Volume, by material and method

alpha-Fe2O3 (R-3c). Experiment gives 10.06 Å³/atom (diffraction). Calculations give 9.96 Å³/atom with r²SCAN, 10.67 Å³/atom with CHGNet 0.3.0 (machine-learned potential), 8.16 Å³/atom with LDA, 9.53 Å³/atom with PBEsol, 9.89 Å³/atom with r²SCAN+D4, 10.03 Å³/atom with HSE06, 10.03 Å³/atom with PBE0 and 10.17 Å³/atom with PBE.

Ga3Te3I (Pnma). Experiment gives 31.95 Å³/atom (diffraction). Calculations give 32.14 Å³/atom with r²SCAN+rVV10.

Li2SeO4·H2O (P21). In the lab it is 11.30 Å³/atom (293 K, diffraction). Calculations give 11.12 Å³/atom with PBE+D3(BJ), 11.17 Å³/atom with r²SCAN, 11.24 Å³/atom with PBEsol, 11.89 Å³/atom with PBE, 10.88 Å³/atom with r²SCAN+D4, 11.11 Å³/atom with PBE+D3, 12.04 Å³/atom with MACE-MPA-0 (machine-learned potential) and 10.8 Å³/atom with r²SCAN+rVV10.

Ba2CoO4 (P21/c). In the lab it is 16.64 Å³/atom (293 K, diffraction). Calculations give 16.95 Å³/atom with r²SCAN, 17.03 Å³/atom with PBE0 and 16.97 Å³/atom with r²SCAN+U.

NH4BPO4F (P213). Experiment gives 9.11 Å³/atom (293 K, diffraction). Calculations give 9.21 Å³/atom with r²SCAN.

Bi2AuO5 (P4/ncc). Experiment gives 14.17 Å³/atom (diffraction). Calculations give 13.54 Å³/atom with r²SCAN.

C18H8N4O2 (C2/m). In the lab it is 10.04 Å³/atom (296 K, diffraction). Calculations give 9.642 Å³/atom with r²SCAN+D4, 9.858 Å³/atom with HSE06+D3, 9.673 Å³/atom with r²SCAN+D3(BJ)-ATM, 9.587 Å³/atom with rVV10, 9.565 Å³/atom with r²SCAN+D3(BJ), 8.96 Å³/atom with LDA, 9.47 Å³/atom with r²SCAN+rVV10 and 9.766 Å³/atom with HSE06+D3(BJ).

C4H6CdN8S2 (P21/c). Experiment gives 11.40 Å³/atom (295 K, diffraction). Calculations give 11.01 Å³/atom with r²SCAN+rVV10.